Simulation summary

With AM05+U, we obtain for Li2BaCrO4 (lithium barium chromium oxide) (#121) (on the lattice of Li2SrCrO4) a largest spin moment on one atom of 1.972 μB. With r2SCAN meta-GGA, we obtain for Ba2LuRuO6 (barium lutetium ruthenium oxide) (#225) (started as R-3) (remark: not the ground state) a largest spin moment on one atom of 2.037 μB and an energy relative to the Fm-3m structure of 0.00 meV/atom. In the lab, it shows an ordered moment of 2.06 μB (for Ru, by neutron diffraction). With AM05, we obtain for KMoBr6 (R-3m) a largest spin moment on one atom of 0.837 μB. With DFT (PBEsol), we obtain for Ag2MnSO6 (#146) a largest spin moment on one atom of 2.640 μB and a median energy of the optical transitions of 4.269 eV. With v2-sregTM, we obtain for RbLi2CrO4 (rubidium lithium chromium oxide) (#121) (spins alternating (110) planes) a largest spin moment on one atom of 0.887 μB. With HISS, we obtain for MgNi2O3 (magnesium nickel oxide) (#65) (on the lattice of MgCu2O3) (remark: doubtful: the run may have ended in a false, metastable or unconverged electronic or spin state) a largest spin moment on one atom of 0.024 μB. Calculations on Cr2Se2ClI (#25) (+1% biaxial strain in the (001) plane) with LDA+U yield a largest spin moment on one atom of 3.102 μB. Calculations on Mg2CrTaN4 (magnesium chromium tantalum nitride) (#10) (-1.5% uniaxial strain along [100]) with DFT (PBEsol) yield a largest spin moment on one atom of 2.383 μB, an energy relative to the unstrained cell of 2.978 meV/atom and a uniaxial stress, positive in tension of -6.344 GPa. Calculations on KNdO2 (potassium neodymium oxide) (#166) (+1.5% biaxial strain in the (10-10) plane, other dimensions held) with MS-PBEl yield a largest spin moment on one atom of 2.657 μB. With HSE12s, we obtain for H4NiO2F2 (#12) a largest spin moment on one atom of 1.820 μB and a median energy of the optical transitions of 19.95 eV. Calculations on DyHO2 (P21/m) with HSEsol yield a largest spin moment on one atom of 4.933 μB. When it is measured, the ordered moment is 9.4 μB (monoclinic, for Dy, 4.2 K). With HSE06 hybrid DFT, we obtain for wolframite-type manganese molybdate (-2.25% biaxial strain in the (001) plane) a largest spin moment on one atom of 4.471 μB. Calculations on α-oxygen (O) (at 4.5 GPa) with mTASK yield a largest spin moment on one atom of 0.849 μB. Calculations on LaMnGe (Pmmn) (spins up-down-up-down) with HISS yield a largest spin moment on one atom of 4.051 μB. As measured, LaMnGe (P4/nmm) has an ordered moment of 3.58 μB (for Mn, 2 K, neutron powder diffraction). With HSEsol, we obtain for cuprous ferrite (#12) (+2.4% biaxial strain in the (001) plane) a largest spin moment on one atom of 4.187 μB. As measured, unstrained CuFeO2 (C2/m) has an ordered moment of 4.17 μB (for Fe, 4 K, neutron powder diffraction). With r²SCAN+rVV10, we obtain for Tl2FeSe2 (thallium iron selenide) (#72) (remark: not the ground state) a largest spin moment on one atom of 3.378 μB.